DFT results

Within MACE-MPA-0 (machine-learned potential), Ba3ZrSn2O9 (P4/mmm) is found to have a formation enthalpy of -2.68 eV per atom.
Within SevenNet-l3i5 (machine-learned potential), In4NI (P3m1) (remark: doubtful: it includes the strain energy of another functional's geometry) is found to have a formation enthalpy of 0.12 eV per atom.
Within GGA-PBE, Ta3Mn2Co5B5 (Pmmn) is found to have a formation enthalpy of -0.46 eV per atom.
Within DFT-LDA, CaSnO2 (Pmma) is found to have a formation enthalpy of -2.39 eV per atom.
Within r²SCAN+rVV10, GeSb2SeTe3 (R3m) (remark: doubtful: it includes the strain energy of another functional's geometry) is found to have a formation enthalpy of 0.02 eV per atom.
ordered WSi0.5Ge0.5 (C2/m) was studied in r²SCAN, where its formation enthalpy equals 0.41 eV per atom.
Within GGA-PBEsol, Y2ScInN4 (C2/m) is found to have a formation enthalpy of -1.36 eV per atom.
Cu6AlSn (Pmm2) was studied in GGA-PBEsol, where its formation enthalpy equals -0.10 eV per atom.
Sr2InVO6 (P4/mmm) was studied in rSCAN (remark: doubtful: it includes the strain energy of another functional's geometry), where its formation enthalpy equals -2.63 eV per atom.
TaPtNi2Si4 (Pm) was studied in PET-OMat-S (machine-learned potential), where its formation enthalpy equals -0.34 eV per atom.
Li4MnF7 (F-43m) was studied in r²SCAN (remark: doubtful: it includes the strain energy of another functional's geometry), where its formation enthalpy equals -2.96 eV per atom.
Within GGA-PBE, DyCr2C2 (C2/c) is found to have a formation enthalpy of -0.10 eV per atom.
V2O5 (Cmmm) was studied in GGA-PBEsol, where its formation enthalpy equals -2.11 eV per atom. In the lab, V2O5 (Pmmn) shows a formation enthalpy of -1551 kJ/mol (powder, 298 K, standard enthalpy quoted from the CRC Handbook).
Within MACE-MPA-0 (machine-learned potential), Ni3FeSi4 (R3) is found to have a formation enthalpy of -0.50 eV per atom.
TaNbCN (P3m1) was studied in GGA-PBEsol, where its formation enthalpy equals -0.82 eV per atom.
Within GGA-PBE, Ti4B3C (Pm) is found to have a formation enthalpy of -0.79 eV per atom.
PbGe (F-43m) was studied in DFT-LDA, where its formation enthalpy equals 0.26 eV per atom.
Within GGA-PBE, Zn3Bi2 (Pn-3m) is found to have a formation enthalpy of 0.25 eV per atom.
delta-GaSe (P63mc) was studied in PET-OMAD-S (machine-learned potential) (remark: doubtful: it includes the strain energy of another functional's geometry), where its formation enthalpy equals -0.55 eV per atom. Measurements on GaSe (phase not stated) find a formation enthalpy of -35 kcal/mol (298 K, combustion calorimetry).
rhombohedral BiAlO3 was studied in LAK, where its formation enthalpy equals -2.31 eV per atom.
FeMn2Ti2O8 (Cmce) was studied in PBE+U, where its formation enthalpy equals -2.58 eV per atom.
Within GGA-PBEsol, ordered Si0.375Ge0.625 (P-43m) is found to have a formation enthalpy of 0.02 eV per atom.
Within rVV10, WTiS2Te2 (P3m1) (remark: doubtful: it includes the strain energy of another functional's geometry) is found to have a formation enthalpy of -0.60 eV per atom.
Within r²SCAN+rVV10, BeLa2Sb2Se (P-6m2) is found to have a formation enthalpy of -0.84 eV per atom.
Within DFT-LDA, Lu2GaAlO6 (P-6m2) is found to have a formation enthalpy of -3.38 eV per atom.
AgInBi (Imm2) was studied in GGA-PBEsol, where its formation enthalpy equals 0.09 eV per atom.
Rb2Fe2Ta4O13 (C2/m) was studied in PBE+U, where its formation enthalpy equals -2.88 eV per atom.
Within WC, TiNbAlC (P-3m1) (P-3m1 order with 17% unlike pairs) (remark: doubtful: it includes the strain energy of another functional's geometry) is found to have a formation enthalpy of -0.69 eV per atom.
SnGe11 (P3m1) was studied in PET-OMAD-S (machine-learned potential), where its formation enthalpy equals 0.03 eV per atom.
Within DFT-LDA, NbNO (C2/m) (remark: doubtful: it includes the strain energy of another functional's geometry) is found to have a formation enthalpy of -2.05 eV per atom.
Within revPBE, In2GaAlAs4 (Cm) (remark: doubtful: it includes the strain energy of another functional's geometry) is found to have a formation enthalpy of -0.32 eV per atom.
CuZn2O3 (P63mc) was studied in SevenNet-0 (machine-learned potential), where its formation enthalpy equals -1.11 eV per atom.